First-principles data

Calculations on Ge<sub>2</sub>InLa (P4/mmm) with r²SCAN yield an average volume per atom of 23.5 Å^3/atom. Calculations on GeLiNiSc (F-43m) with r²SCAN yield an average volume per atom of 13.6 Å^3/atom. Calculations on KHgI3·H2O (Pna21) with r2SCAN+rVV10 yield an average volume per atom of 28.2 Å^3/atom. Calculations on CaPtRh (Imma) with r²SCAN yield an average volume per atom of 18.1 Å^3/atom. As measured, LaMgB5O10 (P21/c) has a volume of 9.40 Å³/atom (diffraction). Calculations on LaMgB5O10 (P21/c) with r²SCAN yield an average volume per atom of 9.3 Å^3/atom. With r2SCAN+rVV10, we obtain for Cl<sub>6</sub>EuLiTl<sub>2</sub> (P2<sub>1</sub>/c) an average volume per atom of 26.6 Å^3/atom. As measured, C10H8N14O10 (P-1) has a volume of 10.41 Å³/atom (173 K, diffraction). With r2SCAN+rVV10, we obtain for C<sub>10</sub>H<sub>8</sub>N<sub>14</sub>O<sub>10</sub> (P-1) an average volume per atom of 10.0 Å^3/atom. Calculations on Ag<sub>2</sub>InMg<sub>7</sub> (P3m1) with r²SCAN yield an average volume per atom of 22.4 Å^3/atom. With r2SCAN+rVV10, we obtain for IrLaSr<sub>2</sub> (Amm2) an average volume per atom of 37.3 Å^3/atom. Calculations on Co<sub>4</sub>MgO<sub>8</sub> (R3m) with r2SCAN+U yield an average volume per atom of 10.2 Å^3/atom. With r2SCAN+rVV10, we obtain for Cl<sub>2</sub>EuH<sub>6</sub>N<sub>2</sub> (C2/m) an average volume per atom of 15.0 Å^3/atom. Calculations on Cs4AuBrF2 (I4/mmm) with r2SCAN+rVV10 yield an average volume per atom of 37.4 Å^3/atom.